SnZn2Te2Se2 [P2] (under 6 GPa pressure) was studied in DFT-PBEsol, where its V/N equals 24.8 Å3/atom.
HgCsF [P4/nmm] was studied in PET-MAD-S 1.6 (machine-learned potential), where its single-crystal elastic constant C44 equals 3.73 GPa, its Poisson's ratio (Voigt–Reuss–Hill average) equals 0.349, its longitudinal sound velocity v_l (polycrystalline) equals 2.024 km s⁻¹, its S-wave velocity of the polycrystalline material equals 0.976 km s⁻¹ and its θ_D from elastic constants equals 106.1 K.
Within DFT-r2SCAN, Ti6CN5 [P-31m] is found to have a formation enthalpy of -1.66 eV per atom.
Within r²SCAN+D3(BJ)-ATM, In6AlP5As2 [R3m] (remark: doubtful: it includes the strain energy of another functional's geometry) is found to have a formation enthalpy of -0.40 eV per atom.
SnPb2Ba3S6 [C2] was studied in WC, where its direction-averaged hole mass m_h (harmonic mean) equals 0.808 m0 and its enthalpy of mixing ΔH_mix from the C2/m end members Ba5SnS6 and Pb5SnS6 equals 2.047 meV/atom.
Zn2Sb2O7 [C2/m] was studied in PBEsol+D3(BJ), where its average electron effective mass equals 0.27 m0.
Within DFT-r2SCAN, ZrHf3Ge4Sb4 [I4mm] (under 2 GPa pressure) is found to have an electronic density of states near the Fermi level (within about 0.4 eV) of 0.315 states/eV per atom.
Ca3SeC3 [Cmmm] ([010] axis strained uniaxially by +1.5%) was studied in DFT-HSE06, where its lowest q = 0 optical phonon frequency ν_opt (minus sign if imaginary) equals 56.50 1/cm.
Within DFT-r2SCAN, PtRu2 [P-62m] is found to have an electronic density of states near the Fermi level (within about 0.2 eV) of 1.173 states/eV per atom, an isotropically averaged Drude plasma energy of 5.657 eV, a c-axis Drude plasma frequency of 5.939 eV, a (ρλ)_avg over directions of 6.126 10⁻¹⁶ Ω m², a ρ_0λ within the basal plane of 7.135 10⁻¹⁶ Ω m² and a ρλ along the c-axis of 4.776 10⁻¹⁶ Ω m².
Within AM05, AuZr7 [P4/mmm] is found to have a V/N of 21.0 Å3/atom.
Within DFT-r2SCAN, ScGe2SbSe4S [Cm] is found to have a direction-averaged hole mass m_h (harmonic mean) of 0.178 m0 and a maximum zone-centre vibrational frequency of the computational cell of 272.6 1/cm.
InAgCuTlCl6 [R3] was studied in DFT-PBEsol, where its ε(0) equals 10.0.
Within DFT-r2SCAN, trirutile magnesium tantalate ([110] axis strained uniaxially by -1.6%) (remark: without LO-TO splitting) is found to have a maximum zone-center phonon frequency (no LO-TO splitting) of 904 1/cm.
Within PET-OMAD-S (machine-learned potential), HfGeSe [P4/nmm] is found to have a V/N of 18.3 Å3/atom. Measurements on HfGeSe (P4/nmm) find a volume of 18.61 Å³/atom (diffraction).
Within rVV10, ZnAgRbS2 [C2/c] is found to have a calculated energy band gap of 0.97 eV. As measured, ZnAgRbS2 (alloy, I4/mmm) has a band gap of 2.05 eV (UV-vis diffuse reflectance).
Within LAK, Ti2Hf2O [P-3m1] is found to have an electronic density of states near the Fermi level (within about 0.2 eV) of 0.725 states/eV per atom.
cinnabar-type mercury selenide was studied in sX-LDA, where its calculated energy band gap equals 1.31 eV. Measurements on HgSe (F-43m) find a band gap of 0.0 eV (zero-gap material).
Within DFT-r2SCAN, Al3Ga2P2Sb3 [R3m] (under 3 GPa pressure) is found to have a V/N of 24.4 Å3/atom.
AuAg3TeSe [R3] was studied in DFT (LDA) (remark: doubtful: the gap is so narrow that the bands may be crossed or inverted), where its calculated energy band gap equals 0.05 eV.
Within MACE-MPA-0 (machine-learned potential), SnHgAg2S2TeSe [P1] is found to have a V/N of 28.6 Å3/atom.
Within PET-OMAD-S (machine-learned potential), Nb4Ge3Sn [Pm] is found to have a formation enthalpy of -0.02 eV per atom.
Within vdW-DF3-opt2, MgCu2HfTe4 [I-42m] (-3% biaxial strain in the (001) plane) is found to have a calculated energy band gap of 0.63 eV.
Within DFT-HSE06, Na3Ta2NbO9 [Cmmm] is found to have a calculated energy band gap of 3.46 eV.
Within PBEsol+D3(BJ), LiSi2P3 [Imm2] (+1.5% [001]/[100] shear strain) is found to have a strain energy of 0.108 meV/atom and a shear stress σ_s of 0.362 GPa.
GaInN2 [P3m1] (under 6 GPa pressure) was studied in DFT-r2SCAN, where its calculated minimum direct band gap equals 0.786 eV. Measurements on In0.5Ga0.5N (alloy, wurtzite, P63mc) find a band gap of 1.75 eV (film, 295 K, optical absorption).
Within optB86b-vdW, Al2AgNiRu [I4mm] (ε_biax = +2.25% in the (001) plane) is found to have a V/N of 14.0 Å3/atom.
Within DFT-HSE06, MgAs2O6 [P-31m] (-1.6% uniaxial strain along [11-20]) is found to have a calculated energy band gap of 5.60 eV.
Within PET-OMat-S (machine-learned potential), ZrMnO3 [R-3] is found to have a V/N of 12.7 Å3/atom.
Within DFT (LDA), Sc3MoRu2 [P4/mmm] is found to have a formation enthalpy of -0.24 eV per atom.
Within DFT-HSE06, TaTi2Ru3 [P4/mmm] is found to have a bulk modulus B_0 of 254 GPa.
InBPSb [R3m] was studied in DFT-PBEsol, where its single-crystal elastic constant C13 equals 36.62 GPa, its single-crystal elastic constant C33 equals 184.9 GPa, its single-crystal elastic constant C44 equals 37.19 GPa, its Poisson's ratio (Voigt–Reuss–Hill average) equals 0.249, its empirically predicted hardness H_V equals 7.020 GPa and its longitudinal sound velocity v_l (polycrystalline) equals 5.083 km s⁻¹.
Within DFT-PBEsol, Pb3Ga3Ge2SbO14 [P321] is found to have a single-crystal elastic constant C13 of 79.81 GPa, a single-crystal elastic constant C33 of 183.1 GPa, a single-crystal elastic constant C44 of 41.78 GPa, a Poisson's ratio (Voigt–Reuss–Hill average) of 0.338, a longitudinal sound velocity v_l (polycrystalline) of 4.728 km s⁻¹ and a S-wave velocity of the polycrystalline material of 2.341 km s⁻¹.